compound  symmetry  case  method  remark  result  measured
BaSe2  C2/c  (010) surface, 12.0 Å film  HSE06@PBE  -  E_vac − E_VBM 4.61 eV  -
rutile GeO2  P42/mnm  (101) surface, 9.7 Å film  GGA-PBEsol  -  surface formation energy 1.71 J/m²  -
HfSSe7Zr3  C2, #5  -  PET-OMAD-S (machine-learned potential)  -  polycrystalline transverse sound velocity 2.428 km s⁻¹; Debye temperature Θ_D from the average sound velocity 274.4 K  -
MgSb2  P2_1/m, #11  -  GGA-PBE  doubtful: it includes the strain energy of another functional's geometry  heat of formation -0.07 eV per atom  -
ZrTa2HfN2  P4mm  neutral Hf interstitial, 24-atom cell  GGA-PBEsol  -  maximum host-atom displacement 2.408 Å  -
hcp Pb  P63/mmc  -  GGA-PBEsol  -  V/N 29.8 Å3/atom  volume 29.31 Å³/atom (diffraction)
SSeZn2  P3m1, #156  (11-20)-oriented surface, 3.8 Å film  BLYP+D3  -  computed energy band gap 3.38 eV  -
MoTa2W  Immm, #71  -  EAM (force field)  -  compression modulus 234 GPa  -
Cl3FeRb  P6_3/mmc, #194  -  PBEsol+U  -  magnetic moment 0.80 μB/atom  -
zirconium nitride chloride  -  Br_Cl in a sheet, 1 in 8  GGA-PBEsol  -  energy of substitution 0.35 eV  -
ilmenite-type magnesium metasilicate  -  -  PBE+D3(BJ)  -  computed lowest direct bandgap 6.621 eV  MgSiO3 (enstatite, Pbca): band gap 8.8 eV (300 K, normal-incidence specular reflectance)
wurtzite boron phosphide  -  (11-20)-oriented surface, 11.2 Å film  PBE+D4  -  electron affinity 4.58 eV  -
Al2Cu  P-3m1, #164  under +2% of biaxial strain in the (0001) plane ({111} on the underlying cubic axes)  LDA  doubtful  mean density of states in a window of roughly ±0.4 eV centred on E_F 0.294 states/eV per atom  -
HfZr2S6  P-3m1  neutral Zr-on-Hf antisite, 36-atom cell, from the pure elements  GGA-PBE  doubtful: it includes the strain energy of another functional's geometry  E_f -0.08 eV  -
AlCrMo  I4mm, #107  (110)-oriented surface, 11.0 Å film  GGA-PBE  doubtful  workfunction 4.80 eV  -
AuCu3-type ScIn3  Pm-3m  (111) surface, 7.7 Å film  LDA  doubtful: it includes the strain energy of another functional's geometry  surface formation energy 0.89 J/m²  -
palladium disulfide  Pbca, #61  Au_Pd, 1 in 8  PBE+D3(BJ)  doubtful  mean density of states in a window of roughly ±0.4 eV centred on E_F 0.310 states/eV per atom  -
D022 tantalum trialuminide  I4/mmm, #139  (100)-oriented surface, 9.7 Å film  rSCAN  -  workfunction 4.49 eV  TaAl3 (phase not stated): work function 3 eV (1500 K, approximate)
As2Cu2Sr  I4/mmm, #139  (100)-oriented surface, 4.1 Å film  GGA-PBEsol  -  surface formation energy 0.89 J/m²  -
KNa2SbS4  I-42m  (001) surface, 11.7 Å film  GGA-PBEsol  -  computed lowest direct bandgap 2.188 eV  -
MoSe2Te2W  P-6m2, #187  Bi_Te, under +1.2% of biaxial strain in the (0001) plane, 25% Bi  PBE+D3(BJ)  -  cell length a 3.416 Å; cell parameter along the c axis 13.44 Å; average distance from the dopant site to its 3 nearest neighbors 2.948 Å; lattice volume change on a per-atom basis 1.606 %  -
pseudobrookite magnesium dititanate  -  -  SevenNet-0 (machine-learned potential)  -  V/N 11.7 Å3/atom  volume 11.37 Å³/atom (diffraction)
LiO4Ti2  I4_1/amd, #141  -  GGA-PBE  -  mean density of states in a window of roughly ±0.4 eV centred on E_F 0.342 states/eV per atom  -
L12 AlCo3  -  -  PET-OMat-S (machine-learned potential)  -  V/N 11.4 Å3/atom  -